Simulation summary

willemite-II Si3N4, +1% biaxial strain parallel to (111) by r2SCAN -> calculated smallest direct gap 4.634 eV; vs expt.: unstrained Si3N4 (γ, spinel, Fd-3m): band gap = 5.05 eV (direct)
LaOCl in P4/nmm, tetragonal by revPBE -> calculated smallest direct gap 4.107 eV
Ga2TeSe in P63mc, hexagonal, +1.5% biaxial strain parallel to (0001) by PBE+D3(BJ) -> calculated smallest direct gap 0.304 eV; vs expt.: GaTe0.5Se0.5 (alloy, monoclinic, C2/m): band gap = 1.8 eV (nanostructure, photoluminescence)
SnGe3O8 in Cmmm, orthorhombic by HSE06@PBE -> calculated smallest direct gap 2.978 eV
Ge2Bi2Te5 in R3m, rhombohedral by rev-vdW-DF2 -> calculated smallest direct gap 0.350 eV
TlGaTe2, sheet by HSE06 -> calculated smallest direct gap 1.276 eV
Cd2ZnSeTe2 in Imm2, orthorhombic, +3% equibiaxial strain in (100), other strain components zero by GLLB-SC -> calculated smallest direct gap 0.822 eV
AlBN2 in P-6m2, hexagonal by rev-vdW-DF2 -> calculated smallest direct gap 2.996 eV
Ca2CdSnCl8 in P4mm, tetragonal by PBE+D3(BJ) -> calculated smallest direct gap 2.391 eV
PbZnO2 in P4mm, at 6 GPa by LDA -> calculated smallest direct gap 1.231 eV
AlInN2 in R-3m by WC -> calculated smallest direct gap 2.062 eV; vs expt.: Al0.5In0.5N (alloy, wurtzite, P63mc): optical gap = 2.56 eV (film, sputtered on sapphire, degenerate n-type 10^20-10^21 cm-3, Burstein-Moss shifted)
MoSTe in P-3m1, trigonal, -1.5% biaxial strain parallel to (0001) by PW91 (remark: doubtful: the gap is so narrow that the bands may be crossed or inverted) -> calculated smallest direct gap 1.286 eV